First-principles data

L12 Pt3In (Pm-3m), +0.75% uniaxial strain along [111] by DFT-r2SCAN (remark: without LO-TO splitting) -> maximum zone-center phonon frequency (no LO-TO splitting) 181 cm^-1
wurtzite cadmium oxide, +4.5% biaxial strain in the (10-10) plane by DFT (LDA) (remark: without LO-TO splitting) -> maximum zone-center phonon frequency (no LO-TO splitting) 456 cm^-1 [experiment: unstrained CdO (rocksalt, Fm-3m): highest zone-centre phonon = 262 cm⁻¹ (infrared measurements)]
Na$_3$Ag$_2$AuF$_6$ (C2/m, No. 12) by DFT-r2SCAN (remark: without LO-TO splitting) -> maximum zone-center phonon frequency (no LO-TO splitting) 516 cm^-1
W2SiGe3 (Amm2) by DFT-HSE06 (remark: without LO-TO splitting) -> maximum zone-center phonon frequency (no LO-TO splitting) 362 cm^-1
Ag$_3$UO$_4$ (I4/mmm, No. 139) by MACE-MPA-0 (machine-learned potential) (remark: without LO-TO splitting) -> maximum zone-center phonon frequency (no LO-TO splitting) 489 cm^-1
LiLa$_2$NbO$_6$ (R3, No. 146) by DFT-PBEsol (remark: without LO-TO splitting) -> maximum zone-center phonon frequency (no LO-TO splitting) 728 cm^-1
CuBiW$_2$O$_8$ (P1, No. 1) by DFT-HSE06 (remark: without LO-TO splitting) -> maximum zone-center phonon frequency (no LO-TO splitting) 929 cm^-1
MgTiCu$_4$ (Cmmm, No. 65), on the lattice of MgTiAu4 by DFT-r2SCAN (remark: without LO-TO splitting) -> maximum zone-center phonon frequency (no LO-TO splitting) 215 cm^-1
AlSiP (P3m1, No. 156), -3% biaxial strain in the (0001) plane by DFT-r2SCAN (remark: without LO-TO splitting) -> maximum zone-center phonon frequency (no LO-TO splitting) 531 cm^-1
Y$_2$SiMoO$_8$ (I$\bar{4}$, No. 82), -1.2% biaxial strain in the (001) plane by r²SCAN+D3(BJ)-ATM (remark: without LO-TO splitting) -> maximum zone-center phonon frequency (no LO-TO splitting) 911 cm^-1
BaBiO$_2$Br (I4mm, No. 107) by DFT-PBEsol (remark: without LO-TO splitting) -> maximum zone-center phonon frequency (no LO-TO splitting) 409 cm^-1
Hf$_2$Zn$_3$Ga (Pmm2, No. 25) by DFT-PBEsol (remark: without LO-TO splitting) -> maximum zone-center phonon frequency (no LO-TO splitting) 260 cm^-1
MgSc$_2$GeO$_6$ (R3, No. 146) by DFT-r2SCAN (remark: without LO-TO splitting) -> maximum zone-center phonon frequency (no LO-TO splitting) 671 cm^-1
InGaP$_2$ (Cmmm, No. 65), at 6 GPa by DFT-PBEsol (remark: without LO-TO splitting) -> maximum zone-center phonon frequency (no LO-TO splitting) 413 cm^-1 [experiment: InGaP2 (alloy, F-43m) at ambient pressure: highest zone-centre phonon = 372 cm⁻¹ (infrared transmission)]
rhombohedral Sb (R-3m) by PET-OMAD-S (machine-learned potential) (remark: without LO-TO splitting) -> maximum zone-center phonon frequency (no LO-TO splitting) 134 cm^-1 [experiment: highest zone-centre phonon = 149.8 cm⁻¹ (A7 (Sb-I), 300 K, Raman spectroscopy)]
K$_5$H$_4$F (R$\bar{3}$m, No. 166), +3.6% shear strain between [0001] and [11-20] by DFT-PBEsol (remark: without LO-TO splitting) -> maximum zone-center phonon frequency (no LO-TO splitting) 792 cm^-1
CrB-type vanadium monoboride, -1.6% uniaxial strain along [010] by PET-OMAD-S (machine-learned potential) (remark: without LO-TO splitting) -> maximum zone-center phonon frequency (no LO-TO splitting) 780 cm^-1
ZrInSeS (R3m, No. 160) by DFT-PBEsol (remark: without LO-TO splitting) -> maximum zone-center phonon frequency (no LO-TO splitting) 303 cm^-1
Ga$_2$AlSb$_2$As (Imm2, No. 44) by PET-OMat-S (machine-learned potential) (remark: without LO-TO splitting) -> maximum zone-center phonon frequency (no LO-TO splitting) 312 cm^-1
KAg$_2$VO$_4$ (I$\bar{4}$2m, No. 121) by DFT-r2SCAN (remark: without LO-TO splitting) -> maximum zone-center phonon frequency (no LO-TO splitting) 788 cm^-1
La$_4$Ni$_2$Zn$_2$BC (I4/mmm, No. 139) by DFT-r2SCAN (remark: without LO-TO splitting) -> maximum zone-center phonon frequency (no LO-TO splitting) 761 cm^-1
D022 VNi$_3$, +1.6% uniaxial strain along [001] by DFT (LDA) (remark: without LO-TO splitting) -> maximum zone-center phonon frequency (no LO-TO splitting) 291 cm^-1
YTi$_2$N$_3$ (I4/mmm, No. 139) by DFT-PBEsol (remark: without LO-TO splitting) -> maximum zone-center phonon frequency (no LO-TO splitting) 606 cm^-1
LaAu$_2$In$_2$ (I4/mmm, No. 139) by DFT-PBEsol (remark: without LO-TO splitting) -> maximum zone-center phonon frequency (no LO-TO splitting) 158 cm^-1
Ce$_2$PdZnO$_6$ (R$\bar{3}$, No. 148) by MACE-MPA-0+D3(BJ) (machine-learned potential) (remark: without LO-TO splitting) -> maximum zone-center phonon frequency (no LO-TO splitting) 514 cm^-1
Pb$_4$SnSe$_2$Te$_3$ (R3m, No. 160), -3% biaxial strain in the (0001) plane by GFN1-xTB (tight binding) (remark: without LO-TO splitting) -> maximum zone-center phonon frequency (no LO-TO splitting) 209 cm^-1
α-germanium telluride (R3m, No. 160), at 0.5 GPa by DFT-r2SCAN (remark: without LO-TO splitting) -> maximum zone-center phonon frequency (no LO-TO splitting) 154 cm^-1 [experiment: GeTe (rhombohedral, R3m) at ambient pressure: highest zone-centre phonon = 122 cm⁻¹ (A1 mode, Raman)]
dinickel boride (I4/mcm, No. 140), at 1.5 GPa by DFT-r2SCAN (remark: without LO-TO splitting) -> maximum zone-center phonon frequency (no LO-TO splitting) 502 cm^-1
Sr$_4$Zn (I4/mmm, No. 139) by DFT-HSE06 (remark: without LO-TO splitting) -> maximum zone-center phonon frequency (no LO-TO splitting) 108 cm^-1
beta-MoGe2 (I4/mmm) by PET-OMat-S (machine-learned potential) (remark: without LO-TO splitting) -> maximum zone-center phonon frequency (no LO-TO splitting) 242 cm^-1
ScRh$_2$NiB (P4/mmm, No. 123), +1.5% biaxial strain in the (110) plane by MACE-MPA-0 (machine-learned potential) (remark: without LO-TO splitting) -> maximum zone-center phonon frequency (no LO-TO splitting) 525 cm^-1
Al$_5$P$_2$AsSb$_2$ (I$\bar{4}$m2, No. 119) by GAM (remark: without LO-TO splitting) -> maximum zone-center phonon frequency (no LO-TO splitting) 409 cm^-1